## ordered Sn0.25Si0.75 (Cmcm, no. 63), neutral point defect V_Si (next to 2 Si and 2 Sn), supercell of 32 atoms
DFT (LDA) results
computed gap between filled and empty levels: 0.000 eV

## ZrTiO4 (I-4m2)
MACE-MPA-0 (machine-learned potential) results
volume: 13.4 Å³ per atom

## ordered Hf0.5Ti0.5Si(010) surface (P2_1/m, no. 11), slab thickness = 3.7 Å
DFT-PBEsol results
work function: 4.22 eV

## WSn2(0001) surface (P6_222, no. 180), slab thickness = 7.5 Å
PBEsol+SOC results
remark: doubtful: it includes the strain energy of another functional's geometry
surface energy: 1.14 J/m²

## FeCl2(100) surface (P4_2/mnm, no. 136), slab thickness = 8.9 Å
DFT (LDA) results
remark: not the ground state
work function: 5.68 eV

## ordered Ge0.5Si0.5P, two-dimensional crystal
PBE+D3 results
ionization energy: 5.84 eV

## In3AsSb2 (I-4m2, no. 119), neutral point defect V_As, supercell of 30 atoms
hybrid DFT (HSE06) results
remark: doubtful
net spin moment of the cell: 1 μB

## BAl3P2As2 (P3m1, no. 156), neutral point defect V_P (next to 4 Al), 32 atoms per supercell, pure elements as reference
MACE-MPA-0+D3(BJ) (machine-learned potential) results
formation energy: 3.32 eV

## rhombohedral Bi2Se3 (R-3m), sheet, 1 layer
r2SCAN+rVV10 results
computed smallest direct gap: 1.555 eV
observed: Bi2Se3 (tetradymite-type layered, R-3m): optical gap = 0.52 eV (few layers, film, 6 layers, optical absorption)

## Ti2Ni2GeSi (Pmn2_1, no. 31)
MACE-MPA-0 (machine-learned potential) results
remark: without LO-TO splitting
highest zone-center phonon: 369 cm⁻¹

## wurtzite ZnS (P63mc), (10-10) surface, 16.2 Å film
hybrid DFT (HSE06) results
computed smallest direct gap: 3.647 eV
observed: bulk ZnS (2H, P63mc): band gap = 3.91 eV (2 K, gap at Gamma)

## AlSb(110) surface (F-43m, no. 216), slab thickness = 13.1 Å
DFT-PBEsol results
electron affinity: 4.28 eV
observed: electron affinity = 3.65 eV (single crystal, (110) face, photoelectric threshold minus gap)

## CoNiGeSi (Pmn2_1, no. 31)
DFT-PBE results
formation energy: -0.39 eV per atom

## ordered CaSe0.5S0.5 (P4/mmm, no. 123)
vdW-DF-cx results
bulk modulus: 56 GPa

## WMo4C5 (Amm2), (010) surface, 7.2 Å film
DFT-PBEsol results
work function: 4.34 eV

## MoSeS (Pm, no. 6)
GFN1-xTB (tight binding) results
remark: doubtful: it relaxed to a cell whose proportions differ from the given one's by over 8%
energy of mixing from MoS2 and MoSe2 in the R3m structure: -21.05 meV/atom

## Hf2VRh(110) surface (P4/mmm, no. 123), slab thickness = 9.1 Å
DFT (r2SCAN) results
remark: doubtful: it includes the strain energy of another functional's geometry
surface energy: 2.05 J/m²

## Ti2CN(11-20) surface (R-3m, no. 166), slab thickness = 9.1 Å
DFT-PBE results
work function: 3.63 eV

## CaPt5 (P6/mmm, no. 191)
DFT-PBEsol results
density of states within about 0.4 eV of the Fermi level: 0.659 states/eV per atom

## CaMgC4 (Cm, no. 8)
HSE06@PBE results
computed smallest direct gap: 4.241 eV

## VWCN(11-20) surface (R3m, no. 160), slab thickness = 9.0 Å
r2SCAN+rVV10 results
remark: doubtful: it includes the strain energy of another functional's geometry
surface energy: 2.63 J/m²

## cuprite Cu2O(111) surface, slab thickness = 9.9 Å
hybrid DFT (HSE06) results
computed band gap: 1.84 eV
observed: bulk Cu2O (Pn-3m): band gap = 2.2 eV (direct)

## Hf2TiC3 (Immm)
DFT-PBEsol results
volume: 11.5 Å³ per atom

## ordered W0.5Mo0.5(001) surface (Imma, no. 74), slab thickness = 13.3 Å
DFT-PBEsol results
surface energy: 3.35 J/m²

## TaSnS2Se2 (Pm, no. 6)
r2SCAN+D3(BJ) results
volume: 23.8 Å³ per atom

## NiRhCuAl (Pmm2, no. 25)
DFT (r2SCAN) results
remark: doubtful: it includes the strain energy of another functional's geometry
energy of mixing from Ni2CuAl and Rh2CuAl in the Pmm2 structure: 34.16 meV/atom

## Hf3ZrCN3 (R3m, no. 160), neutral point defect Zr_Hf (site 3 of 3), supercell of 32 atoms
DFT-PBE results
mean outward shift of the defect site's first shell of neighbours: 0.022 Å
largest shift of a host atom: 0.027 Å

## NiSi2(111) surface (Fm-3m, no. 225), slab thickness = 18.7 Å
PET-OMat-S (machine-learned potential) results
surface energy: 1.11 J/m²

## MgCd4HgS6 (Cm, no. 8)
SevenNet-0 (machine-learned potential) results
volume: 25.9 Å³ per atom

## PdNiSi2 (Pmm2), (110) surface, 9.1 Å film
DFT (LDA) results
work function: 4.99 eV

## YCI (C2/m, no. 12), two-dimensional crystal, 1-layer
PBE+D3(BJ) results
cleavage energy: 0.28 J/m²

## AgCu2Sn(010) surface (P2_1/m, no. 11), slab thickness = 8.7 Å
DFT (LDA) results
density of states within about 0.2 eV of the Fermi level: 0.301 states/eV per atom